DFT results

crystal & symmetry & system & method & remark & result & experimental value \\
\hline
Sc$_{6}$TeSe$_{5}$ & C2/m, #12 & - & Meep, on r2SCAN & - & extinction ratio of the wire grid at 365 nm 9.1 dB; WGP transmittance at 365 nm 77 % & - \\
Sc2O2S & P63/mmc & - & r2SCAN+rVV10 & - & shear elastic modulus 77 GPa; Young's modulus E 198 GPa & - \\
YCuSi & P63/mmc & - & r2SCAN meta-GGA & - & shear elastic modulus 61 GPa; Young's modulus E 151 GPa & - \\
ZrMoAl & Imma & - & r2SCAN meta-GGA & - & shear elastic modulus 73 GPa; Young's modulus E 190 GPa & - \\
CuIn$_{3}$Sb$_{2}$Te$_{2}$ & P$\bar{4}$m2, #115 & - & r2SCAN meta-GGA & - & ρ 5.74 g/cm³; decomposition energy ΔE$_{d}$ (compound minus competing phases) 11 meV/atom; cohesive energy (E$_{coh}$) 2.88 eV per atom & - \\
CaVO$_{2}$ & R$\bar{3}$m, #166 & - & r2SCAN+U & - & maximum local magnetic moment 2.20 Bohr magnetons; volume magnetization μ$_{0M}$ 0.00 T; energetic preference for ferromagnetism over the lowest-lying alternative ordering -129 meV per magnetic atom & - \\
Co$_{4}$ZnGa$_{11}$ & P2/m, #10 & temperature: 300 & Boltzmann equation in PET-MAD, on a structure that the potential relaxed and DFT didn't & without scattering by electrons; metallic, and in good metals electrons carry most of the heat; the lattice part leaves out scattering by electrons, so may be too high & phononic thermal conductivity κ$_{ph}$ parallel to the crystallographic b axis at 300 K from the BTE with a machine learning potential (MLP) 2.78 W/(m·K); lattice thermal conductivity κ$_{L}$ in the c direction at 300 K from the phonon BTE with a machine learning interatomic potential 3.59 W/(m·K) & - \\
Ba4SiP4 & P-43n & (110) surface & r2SCAN meta-GGA & perhaps lowered by a distortion & surface energy γ 0.83 J m⁻² & - \\
InSnO$_{2}$ & R$\bar{3}$m, #166 & - & G0W0 from r2SCAN & - & G0W0 band narrowing at the Fermi level (r2SCAN starting point) -4 %; G0W0 occupied bandwidth (r2SCAN starting point) 9.99 eV; quasiparticle residue Z$_{F}$ at the Fermi surface in G₀W₀ starting from r2SCAN 0.721 & - \\
La$_{10}$Si$_{8}$O$_{3}$ & P6/mmm, #191 & - & r2SCAN+rVV10, with independent particles & - & film k at 193 nm 1.97; n (film, λ = 193 nm) 1.44 & - \\
C15 ZrW$_{2}$ & - & (110) slab & r2SCAN meta-GGA & - & surface energy γ 3.19 J m⁻² & - \\
PtIrTe$_{3}$ & R$\bar{3}$m, #166 & - & r2SCAN+rVV10 & - & heat of formation -0.33 eV per atom & - \\
KVO$_{3}$ & Pbcm, #57 & - & HSE06 hybrid DFT & - & theoretical E$_{g}$^dir 4.65 eV & band gap = 3.1 eV (powder, 295 K, diffuse reflectance) \\
Mn$_{6}$Fe$_{7}$ & I4/mmm, #139 & - & r2SCAN meta-GGA & - & total magnetic moment per atom 0.00 μB per atom & - \\
ordered BeGeSb$_{1.5}$P$_{0.5}$ & C2, #5 & - & HSEsol & - & total magnetic moment per atom 0.00 μB per atom & - \\
Sc$_{3}$FeAl$_{3}$Ge$_{2}$ & P$\bar{6}$2m, #189 & - & r2SCAN meta-GGA & - & ρ 4.53 g/cm³; decomposition energy ΔE$_{d}$ (compound minus competing phases) -27 meV/atom; cohesive energy (E$_{coh}$) 4.61 eV per atom; electronic DOS g(E$_{F}$) 0.16 per eV per atom & - \\